α-PbO2-type tin dioxide (space group No. 60); HSEsol; calculated smallest direct gap: 2.922 eV; vs observed: SnO2 (Pbcn): band gap = 3.74 eV (film, optical transmission)
Pb2HfTiO6 (space group P4mm); DFT (PBE); calculated smallest direct gap: 2.878 eV